Calculated properties

formula & space group & case & functional & volume per atom [Å3/atom] & measured \\
\hline
Ge3Si3N8 & Pm & +2.25% biaxial strain in the (001) plane & MACE-MPA-0+D3(BJ) (machine-learned potential) & 11.7 & - \\
Pb2CGe & R3m & - & DFT (PBE) & 26.2 & - \\
1T-TiS$_2$ & P-3m1, No. 164 & - & r²SCAN+rVV10 & 19.2 & volume 18.96 Å³/atom (diffraction) \\
MnTiSe2Br2 & Pmm2 & - & rev-vdW-DF2 & 23.7 & - \\
CuSn$_2$CdO$_4$ & P4mm, No. 99 & at 1 GPa & rev-vdW-DF2 & 15.8 & - \\
Zr$_2$BiKO$_6$ & Amm2, No. 38 & - & SevenNet-l3i5 (machine-learned potential) & 15.0 & - \\
Hf5CoSn3 & P63/mcm & - & DFT (PBEsol) & 19.9 & - \\
W$_3$ZrHf$_4$C$_8$ & Cm, No. 8 & biaxially strained by -2.4% in the (001) plane & SevenNet-0 (machine-learned potential) & 11.5 & - \\